{"formula": "lithium hexachloroiridate(IV)", "sg": "No. 148", "case": "freestanding sheet, layer number N = 1", "xc": "PBEsol+SOC", "remark": "doubtful", "electron affinity [eV]": 6.75}
{"formula": "ruthenium(IV) oxide", "sg": "No. 12", "xc": "hybrid DFT (HSE06)", "remark": "doubtful: it includes the strain energy of another functional's geometry", "energy of formation [eV per atom]": -0.88, "observed": "RuO2 (P42/mnm): formation enthalpy = -305.1 kJ/mol (298 K, Kubaschewski thermochemical tables)"}
{"formula": "Ga2NiRuCa", "sg": "No. 119", "xc": "MACE-MPA-0 (machine-learned potential)", "shear modulus (Hill average) [GPa]": 27.46, "Young's modulus (Hill average) [GPa]": 72.93, "elastic constant C11 [GPa]": 102.2, "elastic constant C12 [GPa]": 43.05, "elastic constant C13 [GPa]": 62.29, "elastic constant C33 [GPa]": 98.45}
{"formula": "Cu5NiCo2", "sg": "No. 25", "case": "neutral Co_Cu defect (site 4 of 5), 32-site supercell", "xc": "DFT (LDA)", "density of states within about 0.4 eV of the Fermi level [states/eV per atom]": 0.878, "spin polarisation near the Fermi level [%]": -49.42, "net spin moment of the cell [μB]": 14.64, "largest spin moment on one atom [μB]": 1.524}
{"formula": "MoWS3Se", "sg": "No. 10", "xc": "LAK", "hole mass (harmonic mean over directions) [m_e]": 0.807}
{"formula": "TlKSe3", "sg": "No. 36", "case": "(110) slab, 18.0-Å-thick slab", "xc": "TASK", "electron affinity [eV]": 3.31}
{"formula": "Cu5Co2PtNi6", "sg": "Cm", "xc": "DFT (PBEsol)", "density of states within about 0.4 eV of the Fermi level [states/eV per atom]": 1.157, "spin polarisation near the Fermi level [%]": -51.85, "largest spin moment on one atom [μB]": 1.704}
{"formula": "Ni5Ti", "sg": "No. 65", "case": "(010) slab, 21.1-Å-thick slab", "xc": "DFT (LDA)", "density of states within about 0.2 eV of the Fermi level [states/eV per atom]": 1.093}
{"formula": "Sn4CuCo", "sg": "No. 123", "case": "(101) slab, 3.6-Å-thick slab", "xc": "DFT (PBEsol)", "net moment [μB per atom]": 0.12}
{"formula": "Pt3CuNi4Co2", "sg": "No. 5", "xc": "DFT (r2SCAN)", "energy of formation [eV per atom]": -0.08}
{"formula": "Y2CS", "sg": "No. 194", "case": "(11-20) slab, 3.7-Å-thick slab", "xc": "hybrid DFT (HSE06)", "mean distance to the nearest neighbour [Å]": 2.356, "distance between the film's outermost nuclei [Å]": 2.111, "shortest distance between two atoms [Å]": 2.221}
{"formula": "CdGePAs", "sg": "No. 5", "case": "In_Ge defect, sublattice concentration 1/10", "xc": "hybrid DFT (HSE06)", "theoretical widest gap near the Fermi level [eV]": 0.951, "theoretical gap between filled and empty levels [eV]": 0.000}
{"formula": "CrTa2S6", "sg": "No. 12", "xc": "PBEsol+DMFT", "largest lasting moment of a d shell in the paramagnet [μB]": 2.691, "largest instantaneous moment of a d shell [μB]": 3.027}
{"formula": "Ag3GaBi3S8", "sg": "R-3m", "xc": "DFT (r2SCAN)", "density of states within about 0.4 eV of the Fermi level [states/eV per atom]": 0.272}
{"formula": "Na2CdBr4", "sg": "Cmmm", "xc": "SCAN+rVV10", "energy of formation [eV per atom]": -1.61}
{"formula": "Pt7Ba3B2", "sg": "No. 12", "case": "Ga_B defect, sublattice concentration 1/6", "xc": "DFT (r2SCAN)", "substitution energy [eV]": 0.12}